{"formula": "ordered In₀.₃₇₅Ga₀.₅Al₀.₁₂₅N", "sg": "R3m", "xc": "r²SCAN", "calculated max. energy gap near E_F [eV]": 0.609, "calculated gap between the highest occupied and lowest unoccupied levels [eV]": 0.609}
{"formula": "NaBiHf₂O₆ (sodium bismuth hafnium oxide)", "sg": "R3", "case": "neutral Hᵢ defect, 40-atom cell", "xc": "HISS", "calculated max. energy gap near E_F [eV]": 2.551, "calculated gap between the highest occupied and lowest unoccupied levels [eV]": 1.622, "cell spin magnetic moment [μ_B]": 1, "largest local spin magnetic moment μ_spin [μ_B]": 0.237}
{"formula": "CsNaSe (cesium sodium selenide)", "sg": "P4/nmm", "case": "Hg_Na defect, 1 in 8", "xc": "HSE06", "calculated max. energy gap near E_F [eV]": 1.607, "calculated gap between the highest occupied and lowest unoccupied levels [eV]": 0.000}
{"formula": "InGa7P6Sb2", "sg": "Pm", "xc": "r2SCANh", "calculated max. energy gap near E_F [eV]": 1.224, "calculated gap between the highest occupied and lowest unoccupied levels [eV]": 1.224}
{"formula": "In₅GaP₅As", "sg": "Cm", "case": "S_P defect (site 5 of 5), 1 in 15", "xc": "HSE06", "calculated max. energy gap near E_F [eV]": 1.191, "calculated gap between the highest occupied and lowest unoccupied levels [eV]": 0.000}
{"formula": "Ti₂VO₆ (titanium vanadium oxide)", "sg": "P4₂/mnm", "xc": "optB88-vdW+U", "remark": "doubtful", "calculated max. energy gap near E_F [eV]": 1.754}
{"formula": "cubic AlAs", "case": "Bi_As defect, 1 in 27", "xc": "r2SCAN+D3(BJ)-ATM", "calculated max. energy gap near E_F [eV]": 1.622, "calculated gap between the highest occupied and lowest unoccupied levels [eV]": 1.622, "experimental value": "undoped AlAs (cubic, F-43m): band gap = 2.16 eV (indirect)"}
{"formula": "Bi₂MoO₆ (bismuth molybdenum oxide)", "sg": "P4₂/mnm", "case": "Nb_Mo defect, 1 in 4", "xc": "HSE06", "calculated max. energy gap near E_F [eV]": 1.427, "calculated gap between the highest occupied and lowest unoccupied levels [eV]": 0.000, "experimental value": "undoped Bi2MoO6 (Pca21): optical gap = 2.66 eV (powder, diffuse reflectance Tauc plot)"}
{"formula": "plumboselite (Pb₃SeO₅)", "xc": "DD-r2SCANH", "calculated max. energy gap near E_F [eV]": 4.208, "calculated gap between the highest occupied and lowest unoccupied levels [eV]": 4.208}
{"formula": "α-Si₃N₄", "case": "Cd_Si defect (site 2 of 2), 1 in 12", "xc": "HSE06", "remark": "doubtful: the moment doesn't fit the electron count, so bands are partly filled on this k-mesh", "calculated max. energy gap near E_F [eV]": 4.671, "calculated gap between the highest occupied and lowest unoccupied levels [eV]": 0.000, "cell spin magnetic moment [μ_B]": 1, "largest local spin magnetic moment μ_spin [μ_B]": 0.250, "experimental value": "undoped Si3N4 (P31c): optical gap = 5.6 eV (powder, diffuse reflectance edge)"}
{"formula": "In2Si2O7", "sg": "C2/m", "case": "Zr substituting for In, 1 in 8", "xc": "LDA", "calculated max. energy gap near E_F [eV]": 2.867, "calculated gap between the highest occupied and lowest unoccupied levels [eV]": 0.000}
{"formula": "MgSnP2O8", "sg": "C2/m", "case": "Ga substituting for Sn, 1 in 4", "xc": "HSE06", "calculated max. energy gap near E_F [eV]": 4.658, "calculated gap between the highest occupied and lowest unoccupied levels [eV]": 0.000, "cell spin magnetic moment [μ_B]": 1, "largest local spin magnetic moment μ_spin [μ_B]": 0.100}